PBE predicts that ordered Ga₀.₅Al₁.₅O₃ [#8] (uniaxial [100] strain of +2%) has a V/N of 10.1 Å³/atom.
SevenNet-l3i5 (machine-learned potential) predicts that Cs₂PbSnI₆ [#83] (remark: without LO-TO splitting) has a top zone-centre optical mode of 102 cm^-1.
PBEsol gives Sr2Mn2ZnAs3 [I4mm] (remark: not the ground state) a ΔE_f of -0.31 eV atom⁻¹.
SevenNet-0 (machine-learned potential) gives CrCoAs [#189] (remark: not the ground state) a ΔE_f of -0.24 eV atom⁻¹.
PBE+D3(BJ) gives ZnGaAlO₄ [#74] (+2.4% (001) biaxial strain, out-of-plane dimension fixed) (remark: doubtful) a hole effective mass (harmonic mean over directions) of 1.632 m_0.
PBE gives PbZnSeTe [#160] a density of 5.727 g/cm3, a mean nearest-neighbour distance of 2.673 Å, a cell length a of 4.412 Å, a c lattice constant of 24.72 Å and a mean Pb-site bond distance (CN = 4) of 3.045 Å.
As measured, LiTaO3 (R3c) has a band gap of 4.7 eV. GW (G0W0@PBE) gives lithium tantalate [#63] a theoretical band-gap energy of 5.74 eV.
PBE gives FeCo2PtNi4 [P4mm] a magnetization M of 1.14 μB per atom.
When InGaP2 (alloy, F-43m) is measured, the highest zone-centre phonon is 372 cm⁻¹ (infrared transmission). PBE predicts that InGaP2 [P3m1] (remark: without LO-TO splitting) has a top zone-centre optical mode of 339 cm^-1.
PET-OMat-S (machine-learned potential) predicts that HfCrN2 [P4/mmm] has a ΔE_f of -1.12 eV atom⁻¹.
PBE predicts that copper nickel tin sulfide [#82] has an electronic DOS in a window of about ±0.2 eV centered on the Fermi energy of 0.631 states/eV per atom, a spin polarization around the Fermi energy of -27.87 % and a largest local spin magnetic moment μ_spin of 0.580 Bohr magnetons.
r2SCAN+D3(BJ)-ATM gives HfTiO4 [Pmc21] (+1.5% biaxial strain in the (100) plane, other dimensions held) a hole effective mass (harmonic mean over directions) of 2.572 m_0.
rev-vdW-DF2 gives WBiI [#187] a V/N of 25.5 Å³/atom.
LDA gives VNiCu [#44] (uniaxial [001] strain of -1.5%) a ⟨v_F⟩ of 3.737 10⁵ m/s, a ΔE vs. the undeformed cell of 2.353 meV per atom and a uniaxial stress (tension positive) of -4.757 GPa.
PBE predicts that LiMnP₂ [#14] has a ΔE_f of -0.33 eV atom⁻¹.
PBEsol predicts that Ni₃Sn₂Sb₂ [#8] (+3% (001) biaxial strain, out-of-plane dimension fixed) has a theoretical band-gap energy of 0.00 eV.